Simulation summary

[r²SCAN] Tl2Pd3Se4 [Fmmm]: mass per unit volume = 7.80 g/cc, energy relative to competing phases = 6 meV per atom, cohesive energy E_c = 3.39 eV/atom
[GGA-PBEsol] AlCuKF6 [P4mm, no. 99]: frontier d-band width = 2.96 eV, t_max (frontier d bands) = 0.390 eV, electronic dimensionality from the connectivity of the dominant hopping integrals = 2, spread of the on-site energies of the frontier d orbitals = 1.04 eV
[DD-r²SCANH with spin-orbit coupling] barium selenite [P21/m, no. 11]: offset of the lowest direct gap above the band gap computed with DD-r²SCANH = 0.00 eV
[HSE06] BaRb2As2 [P63/mmc, no. 194]: net magnetic moment μ = 0.0 μB/atom
[r²SCAN] AlGaHo [P-6m2, no. 187]: formation energy per atom = -0.6 eV/atom
[HSE06] Rb4BiSbCl12 [R-3]: theoretical energy gap = 0.9 eV
[r²SCAN+U] potassium hexachloromolybdate(IV) [Fm-3m, no. 225]: atomic volume = 27 Å³ per atom; vs experiment: volume 26.55 Å³/atom (diffraction)
[HSE06] Sn2IF3 [Cmcm, no. 63]: theoretical energy gap = 3.2 eV
[a fit to the RPA's screening (on r²SCAN's bands)] Ga2ZnGeAs4 [I-4, no. 82]: screening parameter = 1.20 Å⁻¹
[r²SCAN] Fe8P [R-3, no. 148]: atomic volume = 12 Å³ per atom
[r²SCAN] GaFeF6 [Fm-3m, no. 225]: net magnetic moment μ = 0.0 μB/atom
[HSE06] TiSr2SiO6 [Fm-3m, no. 225]: theoretical smallest direct gap = 4.02 eV, mass per unit volume = 5.40 g/cc, energy relative to competing phases = 107 meV per atom
[r²SCAN] perovskite LuCeO3: atomic volume = 14 Å³ per atom
[GGA-PBE] inverse spinel Mn2FeO4 [Imma]: net magnetic moment μ = 0.1 μB/atom; vs experiment: Mn2FeO4 (spinel): saturation moment per atom 0.221 μB
[r²SCAN] RuCs2AsH6 [P-3m1, no. 164]: theoretical energy gap = 0.0 eV
[r²SCAN+rVV10] K2BeSi5S12 [P1]: atomic volume = 22 Å³ per atom
[r²SCAN] AlCr2Si3 [C2, no. 5], without spin polarization: compression modulus = 195 GPa
[HSE06] Tl2BF5 [I-42m, no. 121]: theoretical smallest direct gap = 3.53 eV
[GGA-PBE] CsFeF3 [P63/mmc]: atomic volume = 19 Å³ per atom
[HSE06] CuB9N9I [P-6]: theoretical energy gap = 3.0 eV
[r²SCAN] GaIr3CaGe [P-6m2, no. 187]: formation energy per atom = -0.6 eV/atom
[GGA-PBE] Cs12S5F2 [C2/m, no. 12]: net magnetic moment μ = 0.0 μB/atom
[r²SCAN] Mn5O8 [R-3m]: formation energy per atom = -2.1 eV/atom
[r²SCAN] Cd2P3I [C2/c, no. 15]: mass per unit volume = 5.07 g/cc, energy relative to competing phases = 4 meV per atom, cohesive energy E_c = 2.59 eV/atom